Calculated properties

ordered Mg₀.₃₇₅Zn₀.₆₂₅O (P3m1, #156), +3% uniaxial deformation along [11̄00] by SevenNet-0 (machine-learned potential) -> atomic volume 12.4 Å³ per atom
zincblende GaN by AM05 -> G_VRH 108.0 GPa, Young's modulus (Voigt–Reuss–Hill average) 271.6 GPa, energy difference ΔE with respect to the wurtzite phase 6.32 meV per atom, isotropic Poisson ratio (VRH) 0.257, calculated Vickers hardness (empirical relation) 16.31 GPa [experiment: Knoop hardness 1830 kgf/mm² (zincblende); GaN (F-43m): Young's modulus 293 GPa (film, Berkovich nanoindentation); GaN (P63mc): shear modulus 123 GPa (isotropic average of measured elastic constants), Poisson's ratio 0.183 (298 K)]
AgMnP (P6̄2m, #189) by RPBE (remark: not the ground state) -> mean density of states in a window of roughly ±0.2 eV centred on EF 0.724 states/eV per atom, spin polarization near the Fermi level -29.47 %, highest spin magnetic moment among all atomic sites 3.997 μB
ordered Cd₀.₇₅Zn₀.₂₅Se (P3m1, #156), [112̄0], [11̄00] shear strain component = +1.5% by GLLB-SC -> calculated minimum direct band gap 1.327 eV
Bi₂CoMnV₂ (R3m, #160) by PBE -> G_VRH 30.37 GPa, Young's modulus (Voigt–Reuss–Hill average) 84.61 GPa, elastic tensor component C11 168.1 GPa, elastic tensor component C12 107.1 GPa, elastic tensor component C13 115.0 GPa
CaO₆Sc₂Sn (R3̄, #148) by HSE06 -> calculated minimum direct band gap 5.652 eV
ordered Si₀.₂₅Ge₀.₇₅O₂ (Immm, #71), -3% biaxial (001) strain at constant perpendicular cell length by LDA -> harmonic average of the effective mass of holes over crystal directions 1.212 m₀, elastic strain energy 46.01 meV per atom, mean in-plane stress (negative in compression) -29.12 GPa
Ba₂InSe₅Y (Cmc2₁, #36), under biaxial strain of -1% in the (001) plane by LDA -> harmonic average of the effective mass of holes over crystal directions 0.439 m₀
NaBiTeSe (P3m1), P3m1 order with 50% unlike pairs by r²SCAN (remark: doubtful: it includes the strain energy of another functional's geometry) -> heat of formation -0.55 eV atom⁻¹
NaZnCO3F (P-6m2), at 6 GPa by LDA (remark: doubtful) -> harmonic average of the effective mass of holes over crystal directions 2.490 m₀
ordered Ta₀.₂₅Nb₀.₇₅N (Pmm2, #25), +1.5% uniaxial deformation along [010] by PBE -> calculated energy band gap 0.47 eV
CrPt₃Si₄ (R3, #146) by PET-OMat-S (machine-learned potential) -> lowest zone-centre optic mode frequency (negative when imaginary) 65.90 1/cm